Simulation summary

[DFT (PBEsol)] CoPtZn2 in P4/mmm, Ni substituting for Zn, 1 in 16: ΔE_sub = 0.6 eV
[DFT (r2SCAN)] VKS2O8 in R-3, No. 148, point defect N_O (4-fold site), 1 of 32 replaced: lattice parameter a = 4.778 Å, c = 24.33 Å, mean distance between the dopant and the closest atom = 1.450 Å, per-atom volume change ΔV/V0 = 1.614 %
[HSE03] cesium palladium mercury chloride Cs2PdHgCl6 in I4/mmm, No. 139: computed VBM–CBM gap = 2.6 eV
[DFT (r2SCAN)] Heusler NbCo2Al in Fm-3m: electronic density of states near the Fermi level (within about 0.4 eV) = 0.244 states/eV per atom, spin polarisation in the vicinity of the Fermi level = 91.23 %, maximum local spin moment = 1.179 μB; vs measured: ordered moment = 0.67 μB (for Co)
[DFT (r2SCAN)] intermetallic HfAu4Ga, (100)-oriented film, ~7 Å slab cut parallel to the {110} planes of the tetragonal parent structure (remark: doubtful): electronic density of states near the Fermi level (within about 0.2 eV) = 0.426 states/eV per atom
[DFT (LDA)] intermetallic TiNi2Ga in P4/mmm, No. 123, (110) surface, d_slab = 8.5 Å (remark: doubtful: it includes the strain energy of another functional's geometry): surface energy γ = 1.7 J/m2
[DFT (r2SCAN)] MnIr4 in I4/m, (001) surface, 3.8 Å film (remark: not the ground state): electron work function = 5.1 eV
[r2SCAN+D3(BJ)] Sb4STe5 in Pm, Br substituting for Te (site 2 of 5), 1 in 20: lattice parameter a = 7.255 Å, unit-cell edge length b = 4.295 Å, c = 10.45 Å, mean dopant-site bond length (CN = 6) = 3.268 Å, per-atom volume change ΔV/V0 = 0.174 %
[DFT (r2SCAN)] intermetallic HfPd9Bi2 in P4/mmm, No. 123, point defect Hf_i⁰, 24 atoms per supercell, pure elements as reference: energy of formation = 5.8 eV
[r2SCAN+rVV10] titanium niobium nickel germanide Ti4NbNi3Ge4 in Pm, No. 6: electronic density of states near the Fermi level (within about 0.4 eV) = 0.660 states/eV per atom
[DFT (PBEsol)] GeTiO4 in Pmmm: electron effective mass = 0.53 m0
[DFT (r2SCAN)] Y4RuNi3 in P4/mmm, (110) surface, 4.7 Å film: electronic density of states near the Fermi level (within about 0.2 eV) = 0.815 states/eV per atom
[MACE-MPA-0 (machine-learned potential)] strontium platinum germanide SrPt2Ge in P6_3/mmc, No. 194: c44 = 26.05 GPa, ν_VRH = 0.310, vL (polycrystal) = 3.498 km/s, transverse sound velocity vt of the polycrystalline aggregate = 1.835 km/s, Debye temperature from elastic wave velocities = 217.4 K
[DFT (PBEsol)] RuSbS in P2_1, No. 4: formation energy = -0.5 eV/atom
[HSEsol] GdPt2Si2 in P4/nmm: magnetic moment per atom = 1.4 Bohr magnetons per atom
[DFT (r2SCAN)] CsLaSeTe in R3m, No. 160: average volume per atom = 40 Å3/atom
[MS0] D019 Ir3Mo, point defect Nb_Mo, dopant: Nb, 16.7%: electronic density of states near the Fermi level (within about 0.4 eV) = 0.518 states/eV per atom
[DFT (r2SCAN)] HfSeTe in C2/m, neutral Hf interstitial, 36-atom cell: electronic density of states near the Fermi level (within about 0.4 eV) = 0.313 states/eV per atom
[HISS] intermetallic Sr3RhIn3Sn2 in P-62m, No. 189, (10-10) surface, d_slab = 20.0 Å (remark: doubtful): electronic density of states near the Fermi level (within about 0.2 eV) = 0.527 states/eV per atom
[DFT (r2SCAN)] In3GaN4 in R-3m, (11-20) surface, 8.0 Å film: electron work function = 4.5 eV
[HISS] intermetallic MgFe4Sn6 in I-42m, No. 121, (001) surface, d_slab = 9.5 Å (remark: doubtful: it includes the strain energy of another functional's geometry): surface energy γ = 0.6 J/m2
[DFT (r2SCAN)] La2RuSi in R3m: formation energy = -0.6 eV/atom
[DFT (PBEsol)] cesium chromium telluride Cs4CrTe4 in I-42m, No. 121 (remark: doubtful): electron effective mass = 1.64 m0
[WC] MoCo3 in Pmmn, (100) surface, 8.0 Å film: magnetic moment per atom = 0.5 Bohr magnetons per atom
[DFT (r2SCAN)] intermetallic MnRu2Sn in Fm-3m, No. 225, (110) surface, d_slab = 4.3 Å (remark: not the ground state; doubtful): surface energy γ = 1.8 J/m2
[DFT (LDA)] indium bismuth telluride In2BiTe in Cmcm, No. 63, (110) surface, d_slab = 9.1 Å: electronic density of states near the Fermi level (within about 0.2 eV) = 0.333 states/eV per atom
[DFT (r2SCAN)] ordered Ga0.75Al0.25P in I2_12_12_1, No. 24, point defect V_P⁰ (next to 4 Ga), 32 atoms per supercell, pure elements as reference: energy of formation = 3.9 eV
[hybrid DFT (HSE06)] Ta3CrSe8 in P-6m2, Sb substituting for Ta (site 2 of 2), 1 in 9 (remark: not the ground state): electronic density of states near the Fermi level (within about 0.4 eV) = 0.282 states/eV per atom, spin polarisation in the vicinity of the Fermi level = 16.31 %, maximum local spin moment = 3.160 μB
[r2SCAN+D3(BJ)] intermetallic La2AgGa2 in P4/mbm, No. 127: electronic density of states near the Fermi level (within about 0.2 eV) = 0.851 states/eV per atom
[MACE-MPA-0 (machine-learned potential)] intermetallic VIn2Ga2 in Fmmm, No. 69: formation energy = 0.0 eV/atom
[hybrid DFT (HSE06)] SnPb3S2Se2 in Pmm2, No. 25, point defect V_S⁰ (site 1 of 2), 32 atoms per supercell, pure elements as reference (remark: doubtful: it includes the strain energy of another functional's geometry): energy of formation = 2.1 eV
[DFT (PBEsol)] CoCu2Al2 in I4mm, (110) surface, 6.3 Å film: electronic density of states near the Fermi level (within about 0.2 eV) = 0.645 states/eV per atom, maximum local spin moment = 0.472 μB